Simulation summary

When Ti₅Ni₆Cu (Immm, no. 71) is calculated with HSE06, the density of electronic states g(E) within roughly 0.4 eV on either side of the Fermi level is 0.566 states/eV per atom.
We ran SG4 on MgSi₂O₅ (Cmcm, no. 63) (constrained to the MgTi₂O₅ lattice) and found that its computed electronic band gap is 2.78 eV.
When Ti₃InN (Pm-3m, no. 221) ((001) in-plane biaxial strain of -1%) is calculated with r²SCAN, the volume per atom is 14.7 Å³/atom.
We ran rVV10 on C₆H₆In₂F₂O₄ (P-1, no. 2) (under 0.5 GPa pressure) and found that its volume per atom is 10.7 Å³/atom.
We ran MACE-MPA-0+D3(BJ) (machine-learned potential) on ordered Cd₀.₇₅Zn₀.₂₅S₀.₇₅Se₀.₂₅ (Amm2, no. 38) and found that its shear modulus (VRH average) is 15.49 GPa, its VRH-averaged elastic modulus E is 42.59 GPa, its polycrystalline Poisson's ratio ν (Hill average) is 0.375, its longitudinal wave speed c_L in a polycrystal is 3.975 km s⁻¹, its polycrystalline transverse sound velocity is 1.780 km s⁻¹ and its θ_D from elastic constants is 205.7 K.
When RuPtCuAl₆ (P4mm, no. 99) is calculated with LDA (remark: doubtful: it includes the strain energy of another functional's geometry), the ΔH_f is -0.39 eV/atom.
When PbMg₂Zn₂SeTe₄ (Cm, no. 8) (constrained to the HgMg₂Zn₂SeTe₄ lattice) is calculated with r²SCAN, the hole effective mass (harmonic mean over directions) is 0.396 m_0.
We ran HSE06 on Ga₄AlInN₆ (Cmmm, no. 65) (+0.8% [001] uniaxial strain) and found that its longest center-to-vertex distance in the Ga coordination polyhedron is 2.161 Å and its mean transverse strain ε_trans is -0.249 %.
When HfSn₂SSe₅ (P3m1, no. 156) (uniaxial ε_[1-100] = +1.5%, ε_⊥ = 0) is calculated with HSE06+D3, the CBM effective mass is 0.41 m_0.
We ran r²SCAN on YScO₃ (Pnma, no. 62) (uniaxial ε_[100] = +1.5%, ε_⊥ = 0) and found that its strong-absorption edge at α = 10 × 10⁴ cm⁻¹ is 5.361 eV, its reflectivity R(λ = 589 nm) is 12.93 %, its refractive index n (λ = 589 nm) is 2.123, its imaginary refractive index (589 nm) is 0.000, its refractive index n (λ = 193 nm) is 2.793 and its imaginary refractive index (193 nm) is 1.042.
We ran rVV10 on C₃H₅NO₂ (P-1, no. 2) and found that its volume per atom is 8.4 Å³/atom.
When HfAu₄Cd (C2/m, no. 12) (constrained to the HfAu₄Zn lattice) is calculated with PBEsol, the density of electronic states g(E) within roughly 0.2 eV on either side of the Fermi level is 0.299 states/eV per atom, the shear modulus (VRH average) is 49.11 GPa, the VRH-averaged elastic modulus E is 136.0 GPa, the polycrystalline Poisson's ratio ν (Hill average) is 0.384, the longitudinal wave speed c_L in a polycrystal is 3.865 km s⁻¹ and the polycrystalline transverse sound velocity is 1.675 km s⁻¹.
We ran PET-OMat-S (machine-learned potential) on FePt₄Zn (P4/mmm, no. 123) and found that its ΔH_f is -0.31 eV/atom.
When HgPbZn₈Se₆Te₄ (C2, no. 5) is calculated with r²SCAN, the volume per atom is 27.1 Å³/atom.
Measurements on SiC (R3m) find a volume of 10.37 Å³/atom (24-layer polytype, diffraction). When 24R-SiC (R3m, no. 160) is calculated with PET-OMat-S (machine-learned potential), the volume per atom is 10.5 Å³/atom.
We ran PBEsol on Cu5NiAl6 (Cmmm) and found that its density of electronic states g(E) within roughly 0.4 eV on either side of the Fermi level is 0.233 states/eV per atom.
When PbSi6C3 (R3m) is calculated with HSE06, the computed electronic band gap is 0.00 eV.
When CrAl₃ (I4/mmm, no. 139) (uniaxial ε_[001] = +2%, ε_⊥ = 0) is calculated with SOGGA11 (remark: not the ground state), the density of electronic states g(E) within roughly 0.2 eV on either side of the Fermi level is 0.553 states/eV per atom, the spin polarization around the Fermi energy is 24.36 % and the highest spin magnetic moment among all atomic sites is 1.889 μB.
When La6CuAuAl6Si4 (P-62m) (+4.5% biaxial strain in the (0001) plane, other dimensions held) is calculated with PBEsol, the density of electronic states g(E) within roughly 0.4 eV on either side of the Fermi level is 0.497 states/eV per atom, the total energy per atom referenced to zero strain is 41.34 meV per atom and the mean in-plane stress σ_∥ (positive = tensile) is 6.100 GPa.
When CoFe (P-3m1, no. 164) is calculated with PET-OMat-S (machine-learned potential) (remark: not the ground state), the ΔH_f is 0.05 eV/atom.
We ran MACE-MPA-0 (machine-learned potential) on Mn₂PbAl (P4/mmm, no. 123) (remark: doubtful: it relaxed to a cell whose proportions differ from the given one's by over 8%) and found that its lowest ω_opt(Γ) (< 0 if imaginary) is 76.32 cm^-1.
When Ta₁₁Cr (Cmmm, no. 65) ((001) in-plane biaxial strain of +0.8%) is calculated with r²SCAN, the volume per atom is 17.7 Å³/atom.
When BaAgPSe₄ (I-4, no. 82) (constrained to the BaAgPS₄ lattice) is calculated with MGGAC, the computed E_g^dir is 1.941 eV.
When Pt₂Mg₃ (P-3m1, no. 164) is calculated with r²SCAN, the mass density is 8.382 g cm⁻³, the avg. NN distance r_NN is 2.677 Å, the cell length a is 4.442 Å, the unit-cell parameter c is 5.369 Å and the mean first-shell distance ⟨R⟩ for the Mg site is 2.885 Å.
When Li4TiS4 (I-42m) is calculated with WC, the θ_D from elastic constants is 311.8 K.
We ran HSE06 on ordered Cd₀.₅Zn₀.₅Te (Pna2₁, no. 33) (-3.6% [001] uniaxial strain) and found that its computed electronic band gap is 1.88 eV.
We ran PBEsol on Ta₄Co₅ (I4/mmm, no. 139) and found that its volume per atom is 13.2 Å³/atom.
When ordered PbSe₀.₅Te₀.₅ (Cm, no. 8) is calculated with LDA (remark: doubtful: the gap is so narrow that the bands may be inverted), the hole effective mass (harmonic mean over directions) is 0.122 m_0.
When KHCl₂ (P2₁/m, no. 11) (constrained to the TlHCl₂ lattice) is calculated with HSE06+BSE, the lowest direct exciton binding energy is 1.585 eV, the lowest optically allowed excitonic transition energy is 5.123 eV and the n(589 nm) with excitonic effects is 1.708.
When unstrained TiO2 (anatase, I41/amd) is measured, the smallest direct gap is 3.5 eV. We ran HSE06 on TiO₂(B) ([001]–[010] shear strain: +4.5%) and found that its computed E_g^dir is 4.640 eV, its total energy per atom referenced to zero strain is 4.969 meV per atom and its shear stress is 3.000 GPa.
We ran r²SCAN on MgMnSe2 (P4/mmm) (remark: not the ground state) and found that its volume per atom is 20.4 Å³/atom.
We ran MS0 on Hf2S3Te (C2/m) (-2% uniaxial strain along [010]) and found that its density of electronic states g(E) within roughly 0.4 eV on either side of the Fermi level is 0.152 states/eV per atom.